{"compound": "Cd5TeS4", "space_group": "I-4m2", "system": "Cd vacancy, site 4e at 0 0 0.19", "method": "r²SCAN+rVV10 with HSE06 band edges", "remark": "further charges may be stable", "number of unpaired spins in charge state 0": 0.00, "number of unpaired spins in charge state -1": 1, "number of unpaired spins in charge state -2": 0.00}
{"compound": "hexagonal boron nitride", "system": "B_N-Mg_B", "method": "PBE0", "remark": "B_N(+1) may not be converged", "association energy for B_N^+1 + Mg_B^+1 ⇌ (B_N–Mg_B)^+2 (energy released on pairing) [eV]": 6.51}
{"compound": "ScRhGe(001)", "space_group": "Pnma", "system": "outermost layer Sc, subsurface Ge", "method": "r²SCAN", "E_surf [J m-2]": 1.87}
{"compound": "YGaO3(001)", "space_group": "C2/c", "system": "outermost layer O, subsurface O and O", "method": "r²SCAN", "surface relaxation Δz of the outer O atoms (relative to the slab center, outward positive) [Å]": -0.37}
{"compound": "HfSiO4", "space_group": "I41/amd", "system": "F on O's site next to a vacancy of Hf", "method": "HSE06", "remark": "v_Hf(-4) may not be converged", "association energy for F_O^+1 + V_Hf^-4 ⇌ (F_O–V_Hf)^-3 (energy released on pairing) [eV]": 2.50}
{"compound": "tetragonal molybdenum monoboride(001)", "system": "outermost layer B, subsurface Mo", "method": "r²SCAN", "work function Φ [eV]": 4.59}
{"compound": "La2HfSe5", "space_group": "Pnma", "system": "(100) surface, ending in HfSe over 2 Se, from the bulk band edges", "method": "HSE06", "ionization potential (IP) [eV]": 5.75}
{"compound": "Ba2CaF6", "space_group": "Immm", "system": "Li on Ca's site, in the growth that favours it most", "method": "r²SCAN with HSE06 band edges", "remark": "further charges may be stable", "formation energy at the VBM for charge state +1 [eV]": 1.13, "formation energy at the VBM for charge state 0 [eV]": 0.97, "formation energy at the VBM for charge state -1 [eV]": 3.64}
{"compound": "alpha-zinc thioaluminate", "system": "point defect Fe_Zn", "method": "r²SCAN with HSE06 band edges", "luminescence band width at 300 K for capture of an electron by the defect with charge +1 [eV]": 0.32}
{"compound": "Eu2PdH4(001)", "space_group": "Pnma", "system": "outermost layer EuPdH, subsurface H, from the bulk band edges", "method": "HSE06", "electron affinity (EA) [eV]": 1.66}
{"compound": "CaIrO3-type magnesium metagermanate", "system": "point defect H_i, in the growth that favours it most", "method": "r²SCAN with HSE06 band edges", "remark": "further charges may be stable", "defect formation energy at mid-gap [eV]": 0.60}
{"compound": "LiBa2OsO6", "space_group": "Fm-3m", "system": "(100) surface, ending in half a plane of Ba over O", "method": "r²SCAN", "surface relaxation Δz of the outer Ba atoms (relative to the slab center, outward positive) [Å]": -0.33}
{"compound": "DyFe2SiC", "space_group": "Cmcm", "system": "(112) surface, ending in Fe over Si", "method": "r²SCAN", "direction-averaged surface stress (tensile positive) [N/m]": 0.9}
{"compound": "SrAl2S4", "space_group": "Fddd", "system": "Al on S's site, site 32h at 0.0 0.25 0.67, in the growth that favours it most", "method": "r²SCAN with HSE06 band edges", "remark": "further charges may be stable", "defect formation energy at mid-gap [eV]": 3.44}
{"compound": "Rh2O3(II)-type indium oxide", "system": "substitutional vanadium impurity at the In site, in the growth that favours it most", "method": "r²SCAN with HSE06 band edges", "remark": "further charges may be stable", "defect formation energy at mid-gap [eV]": -1.84}
{"compound": "M-type yttrium tantalate", "system": "neutral point defect V_Y, Y-rich", "method": "r²SCAN", "unrelaxed formation energy E_f [eV]": 17.13, "change in total magnetic moment [Bohr magnetons]": 1}
{"compound": "Sc2Mg2Cu2AuZn", "space_group": "P-4m2", "system": "neutral Zn vacancy, Zn-rich", "method": "r²SCAN", "unrelaxed formation energy E_f [eV]": 1.29, "change in total magnetic moment [Bohr magnetons]": 0.0}
{"compound": "FeNb2Se6", "space_group": "C2/m", "method": "r²SCAN+rVV10", "average volume per atom [Å³/atom]": 22.0}
{"compound": "Bi3(TeO6)(BO3)", "space_group": "P63", "system": "B vacancy, in the growth that favours it most", "method": "r²SCAN with HSE06 band edges", "formation energy at the VBM for charge state +3 [eV]": 1.84, "formation energy at the VBM for charge state +2 [eV]": 0.98, "formation energy at the VBM for charge state +1 [eV]": 1.78, "formation energy at the VBM for charge state 0 [eV]": 3.48, "formation energy at the VBM for charge state -1 [eV]": 4.72, "formation energy at the VBM for charge state -2 [eV]": 6.52}
{"compound": "Ca4PdN2", "space_group": "Cmcm", "system": "point defect V_N, in the growth that favours it most", "method": "r²SCAN with HSE06 band edges", "remark": "further charges may be stable", "formation energy at the VBM for charge state +3 [eV]": -0.38, "formation energy at the VBM for charge state +2 [eV]": -0.65, "formation energy at the VBM for charge state +1 [eV]": -0.33}
{"compound": "LaPtGe", "space_group": "I41md", "system": "(001) surface, ending in La over Ge and, on the other side, ending in Pt over Ge", "method": "r²SCAN", "average surface energy [J m-2]": 1.41, "average isotropic surface stress (positive = tensile) [N/m]": -0.3}
{"compound": "yttrium disilicate", "space_group": "P2_1/m", "measured": "volume = 12.79 Å³/atom (diffraction)", "method": "r²SCAN", "average volume per atom [Å³/atom]": 13.1}
{"compound": "B-niobium pentoxide", "system": "point defect S_O, site 8f at 0.11 0.45 0.97", "method": "DD-RSH-CAM", "remark": "further charges may be stable", "transition level (+4/0) above Ev [eV]": 3.37, "transition level (+4/0) below Ec [eV]": 1.54}
{"compound": "AGGS", "space_group": "I-4", "system": "point defect Sr_Ag, in the growth that favours it most", "method": "r²SCAN with HSE06 band edges", "formation energy at the VBM for charge state +1 [eV]": -0.08, "formation energy at the VBM for charge state -1 [eV]": 4.44, "formation energy at the VBM for charge state -2 [eV]": 7.48, "formation energy at the VBM for charge state -3 [eV]": 10.34}